- Pb3Ti2SnO9 (space group P4mm), -2.4% biaxial strain in the (001) plane: LDA calculated band gap 1.18 eV
- ZrSi4C3Ge2 (space group P3m1, no. 156): rVV10 calculated band gap 0.00 eV
- In2GaYN4 (space group Pm): r²SCAN calculated band gap 1.03 eV
- zinc blende aluminum arsenide (space group F-43m, no. 216): GW (G₀W₀@PBE) calculated band gap 2.06 eV [measured: band gap = 2.13 eV (indirect)]
- ordered BaZr0.5Ti0.5O3 (space group P4/mmm, no. 123), +2% biaxial (110) strain at constant perpendicular cell length: PBEsol calculated band gap 2.12 eV [measured: unstrained BaZr0.5Ti0.5O3 (alloy, Pm-3m): band gap = 3.3 eV (diffuse reflectance)]
- cubic SrZrO3 (space group Pm-3m), +3% biaxial strain in the (111) plane: GW (G₀W₀@PBE) calculated band gap 4.42 eV
- rubidium chloride (space group Pm-3m, no. 221), (110)-plane biaxial strain: -1%: GW (G₀W₀@LDA) calculated band gap 7.77 eV [measured: unstrained RbCl (Fm-3m): band gap = 8.5 eV]
- ruthenium monosilicide (space group P4/nmm, no. 129): PBEsol calculated band gap 0.00 eV [measured: RuSi (P213): band gap = 0.31 eV (activated resistivity)]
- ordered Al0.5Ga0.5As0.5P0.5 (space group Pmm2, no. 25), (010)-plane biaxial strain: +1.2%: HSE06@PBE calculated band gap 2.07 eV
- Cs2NaLaCl6 (space group Fm-3m), on the lattice of Cs2NaInCl6: HSE06@PBE calculated band gap 6.73 eV
- Cs2BaSnI6 (space group P4/m), +1% biaxial strain in the (001) plane: HSE06@PBE calculated band gap 2.17 eV
- ordered Ga0.25Al0.75Sb0.5As0.5 (space group Pm, no. 6): GW (G₀W₀@PBEsol) calculated band gap 0.96 eV
- ordered Ga0.5Al0.5N (space group P3m1, no. 156): HSE06@PBE calculated band gap 4.12 eV
- HfPtSSe3 (space group Pm): r2SCAN+rVV10 calculated band gap 0.36 eV
- KCO2 (space group Pbam, no. 55), +1.5% shear, axes [010] and [001]: HSE06 calculated band gap 4.47 eV
- ZrSSe (space group P3m1, no. 156), uniaxially strained by +1.2% along [11-20]: optB88-vdW calculated band gap 0.58 eV [measured: ZrSSe (P-3m1): band gap = 1.46 eV (single crystal, n-type, approximate)]
- TiPdSi2 (space group P2_1/m, no. 11), at 6 GPa: WC calculated band gap 0.00 eV
- CsTlNb2O7 (space group P4/mmm), at 4 GPa: optB88-vdW calculated band gap 0.00 eV
- PtAg (space group P-6m2, no. 187), uniaxially strained by +2.25% along [0001]: PBE calculated band gap 0.00 eV
- Cu2PBr (space group P-6m2, no. 187), at 4 GPa: optB88-vdW calculated band gap 0.00 eV
- Hf2ZrSe6 (space group P-3m1, no. 164): PBE0 calculated band gap 1.46 eV
- H2SnMoO6 (space group R-3): HSE06 calculated band gap 2.82 eV
- LiCuInS3 (space group Imm2, no. 44): revPBE+D3(BJ) calculated band gap 0.00 eV
- TaVN2 (space group P3m1, no. 156): SCAN calculated band gap 0.00 eV